Crystal & Space group & Case & Theory & Remark & Result & lab value \\
\hline
NiPt6Si & P4/mmm & - & WC & doubtful & largest local spin magnetic moment μ$_{spin}$ 0.443 μB & - \\
LiNbO3-type nickel titanate & - & (0001)-plane biaxial strain: +1% & r²SCAN & - & largest local spin magnetic moment μ$_{spin}$ 1.607 μB; E(ε) − E(0) 1.944 meV/atom; average in-plane stress (tensile positive) 3.380 GPa & unstrained NiTiO3 (ilmenite, R-3): ordered moment = 2.25 μB (for Ni) \\
scheelite-type samarium arsenate & - & -1.2% axial strain in the [100] direction & PBEsol & - & largest local spin magnetic moment μ$_{spin}$ 4.960 μB; E(ε) − E(0) 0.268 meV/atom; applied uniaxial stress (σ > 0 for tension) -1.282 GPa & - \\
Cd4Fe2Se3Te3 & Pm & - & PBE & - & largest local spin magnetic moment μ$_{spin}$ 3.333 μB & - \\
Li2MnF5 & C2/c & +2% uniaxial strain along [010] & PBEsol+U & not the ground state & largest local spin magnetic moment μ$_{spin}$ 3.697 μB & - \\
MnSbO$_{3}$ & #160 & (0001)-plane biaxial strain: -2% & revTPSS & - & largest local spin magnetic moment μ$_{spin}$ 3.643 μB & - \\
2H-barium manganite & #194 & 3 GPa & PBE & not the ground state & largest local spin magnetic moment μ$_{spin}$ 2.793 μB & BaMnO3 (P63/mmc) at ambient pressure: ordered moment = 1.31 μB (for Mn, 1.7 K, neutron powder diffraction) \\
Li2Cr3TeO8 & R-3m & +0.75% biaxial strain in the (10-10) plane & PBEsol & - & largest local spin magnetic moment μ$_{spin}$ 2.672 μB; E(ε) − E(0) 0.798 meV/atom; average in-plane stress (tensile positive) 1.867 GPa & - \\
Ca$_{2}$TiRuO$_{6}$ & #25 & - & LDA & doubtful & largest local spin magnetic moment μ$_{spin}$ 0.043 μB & - \\
CrFeAlSb & P21 & +2% uniaxial strain along [001], other dimensions held & PBE & - & largest local spin magnetic moment μ$_{spin}$ 2.171 μB; E(ε) − E(0) 3.537 meV/atom; applied uniaxial stress (σ > 0 for tension) 3.625 GPa & - \\
LiCrO2 & C2/m & - & HSE06 & - & largest local spin magnetic moment μ$_{spin}$ 2.818 μB & LiCrO2 (R-3m): ordered moment = 2.68 μB (for Cr, neutron diffraction) \\
Na$_{2}$Li$_{2}$MnO$_{4}$ & #63 & - & r²SCAN & - & largest local spin magnetic moment μ$_{spin}$ 2.710 μB & - \\
AuRuC2O6 & R-3 & - & LDA & doubtful & largest local spin magnetic moment μ$_{spin}$ 0.610 μB & - \\
Mn$_{3}$Sn$_{3}$SiO$_{8}$ & #36 & - & r²SCAN & - & largest local spin magnetic moment μ$_{spin}$ 4.430 μB & - \\
Li$_{2}$SrV$_{2}$O$_{7}$ & #63 & - & r²SCAN & - & largest local spin magnetic moment μ$_{spin}$ 0.000 μB & - \\
ordered MnSe$_{0.75}$Te$_{0.25}$ & #25 & -3.6% axial strain in the [100] direction & LDA & - & largest local spin magnetic moment μ$_{spin}$ 3.849 μB & - \\
Ba$_{3}$V$_{2}$O$_{7}$ & #139 & - & r²SCAN & - & largest local spin magnetic moment μ$_{spin}$ 0.940 μB & - \\
Cs$_{2}$Mn$_{3}$O$_{4}$ & #15 & - & PBE+U & - & largest local spin magnetic moment μ$_{spin}$ 4.520 μB & - \\
MgScV$_{3}$O$_{8}$ & #9 & - & PBE+U & - & largest local spin magnetic moment μ$_{spin}$ 1.840 μB & - \\
CrNiSe2 & P-3m1 & - & HSEsol & - & largest local spin magnetic moment μ$_{spin}$ 3.222 μB & - \\
V11CoB8 & P2/m & - & PBE & - & largest local spin magnetic moment μ$_{spin}$ 1.230 μB & - \\
Sn$_{2}$NiB$_{2}$O$_{6}$ & #14 & - & PBE+U & - & largest local spin magnetic moment μ$_{spin}$ 1.790 μB & - \\
Ru2Ni2Cd3B2 & P4/mmm & - & PBE & - & largest local spin magnetic moment μ$_{spin}$ 0.000 μB & - \\
Cd$_{2}$MnO$_{4}$ & #69 & using the Pb$_{2}$MnO$_{4}$ cell parameters & PBEsol & - & largest local spin magnetic moment μ$_{spin}$ 2.591 μB & - \\
Li$_{2}$MgMn$_{3}$O$_{8}$ & #166 & - & LAK & - & largest local spin magnetic moment μ$_{spin}$ 2.976 μB & Li2MgMn3O8 (cation-ordered cubic spinel, P4332): ordered moment = 3 μB (powder, for Mn, 1.8 K, SQUID magnetisation isotherm up to 7 T) \\
KMnF$_{3}$ (potassium manganese fluoride) & #123 & using the KFeF$_{3}$ cell parameters & HSEsol & - & largest local spin magnetic moment μ$_{spin}$ 4.615 μB & unstrained KMnF3 (Pnma): ordered moment = 4.8 μB (for Mn, 10 K, neutron powder diffraction) \\
K$_{2}$LiOs$_{2}$O$_{6}$ & #148 & - & AM05 & - & largest local spin magnetic moment μ$_{spin}$ 0.331 μB & - \\
GdNbO4 & C2/c & - & PBE+U & - & largest local spin magnetic moment μ$_{spin}$ 6.840 μB & - \\
Ba$_{6}$VMn$_{3}$O$_{14}$ & #38 & - & PBE+U & - & largest local spin magnetic moment μ$_{spin}$ 3.690 μB & - \\
CoGaO$_{3}$ & #63 & - & r²SCAN & - & largest local spin magnetic moment μ$_{spin}$ 2.700 μB & - \\
inverse trirutile Cr$_{2}$WO$_{6}$ & - & FM & r²SCAN & - & largest local spin magnetic moment μ$_{spin}$ 2.795 μB & Cr2WO6 (P42/mnm): ordered moment = 2.14 μB (for Cr, 4.2 K) \\
Na$_{2}$MnAlF$_{7}$ & #74 & - & r²SCAN & - & largest local spin magnetic moment μ$_{spin}$ 4.620 μB & - \\